fluorite UO₂ by r2SCAN+D4 (remark: in its own antiferromagnetic order) -> net magnetic moment 0.00 μB per atom
UAl3 (space group Pm-3m) by BEEF-vdW (remark: in its own antiferromagnetic order) -> net magnetic moment 0.00 μB per atom
CoPS3 (space group C2/m) by r2SCAN0 (remark: in its own antiferromagnetic order) -> net magnetic moment 0.00 μB per atom
V₆O₁₃ (space group C2/m, monoclinic) by vdW-DF-cx -> net magnetic moment 0.20 μB per atom
tetragonal Mn₂B (space group I4/mcm, tetragonal) by B3LYP -> net magnetic moment 2.22 μB per atom
CeIn₃ (space group Pm3̄m, cubic) by optB86b-vdW (remark: in its own antiferromagnetic order) -> net magnetic moment 0.00 μB per atom
NbMn₂ Laves phase by HSEsol (remark: in its own antiferromagnetic order) -> net magnetic moment 0.00 μB per atom
LiEuPSe₄ (space group Ama2, orthorhombic) by HSE (remark: in its own antiferromagnetic order) -> net magnetic moment 0.00 μB per atom
BaMn₂Sb₂ (space group I4/mmm, tetragonal) by GGA-PBEsol (remark: in its own antiferromagnetic order) -> net magnetic moment 0.00 μB per atom
GdN (space group Fm-3m) by LDA -> net magnetic moment 3.50 μB per atom [expt.: saturation moment per atom 3.3 μB (0 K)]
Gd(NO₃)(OH)₂ (space group P2₁, monoclinic) by GGA-PBE (remark: in its own antiferromagnetic order) -> net magnetic moment 0.00 μB per atom
alpha-Cr by B3LYP (remark: in its own antiferromagnetic order) -> net magnetic moment 0.00 μB per atom
Yb2Ni12P7 (space group P-6) by r2SCANh -> net magnetic moment 0.10 μB per atom
CrF₃ (space group R3̄c, rhombohedral) by HSE (remark: in its own antiferromagnetic order) -> net magnetic moment 0.00 μB per atom
L12 ScPt3 (space group Pm-3m) by HSE06+D3 -> net magnetic moment 0.07 μB per atom
V₂GeC MAX phase by optB88-vdW -> net magnetic moment 0.00 μB per atom
L21 Ni₂TiGa by PBE0 -> net magnetic moment 0.17 μB per atom
CeTe3 (space group Cmcm) by r2SCAN+D4 (remark: in its own antiferromagnetic order) -> net magnetic moment 0.00 μB per atom
L10 TiRh by r2SCAN+D4 (remark: in its own antiferromagnetic order) -> net magnetic moment 0.00 μB per atom
CrSb₂ (space group Pnnm, orthorhombic) by rev-vdW-DF2 (remark: in its own antiferromagnetic order) -> net magnetic moment 0.00 μB per atom [expt.: CrSb2 (I4/mcm): saturation moment per atom 0.4 μB (saturation moment)]
Heusler Mn₂VAl by r2SCAN+rVV10 -> net magnetic moment 1.04 μB per atom [expt.: saturation moment per atom 0.485 μB (full Heusler, 5 K, magnetisation)]
Heusler Rh2MnGe (space group Fm-3m) by vdW-DF3-opt2 (remark: in its own antiferromagnetic order) -> net magnetic moment 0.00 μB per atom [expt.: net moment 1.16 μB/atom]
L12 LuPt3 (space group Pm-3m) by HSE -> net magnetic moment 0.09 μB per atom
Heusler Pd₂HfGa by r²SCAN -> net magnetic moment 0.00 μB per atom
Mn₅Si₃O₁₂ garnet by vdW-DF2 -> net magnetic moment 0.15 μB per atom
CrB (space group Cmcm) by MS2 (remark: in its own antiferromagnetic order) -> net magnetic moment 0.00 μB per atom
CrP₄ (space group C2/c, monoclinic) by PBE+U (remark: in its own antiferromagnetic order) -> net magnetic moment 0.00 μB per atom
Ti₄Ni₂O (space group Fd3̄m, cubic) by r2SCAN+D3 -> net magnetic moment 0.38 μB per atom
Mn₂Al₃Si₃O₁₁(OH)₃ (space group P2₁/m, monoclinic) by vdW-DF-cx (remark: in its own antiferromagnetic order) -> net magnetic moment 0.00 μB per atom
L12 FePt3 (space group Pm-3m) by revPBE+D3 (remark: in its own antiferromagnetic order) -> net magnetic moment 0.00 μB per atom [expt.: FePt3 (disordered, Fm-3m): saturation moment per atom 1 μB (disordered by plastic deformation, 24.9 at.% Fe)]
zircon-type GdVO₄ by LDA (remark: in its own antiferromagnetic order) -> net magnetic moment 0.00 μB per atom
IrO₂ (space group P4₂/mnm, tetragonal) by RPBE -> net magnetic moment 0.00 μB per atom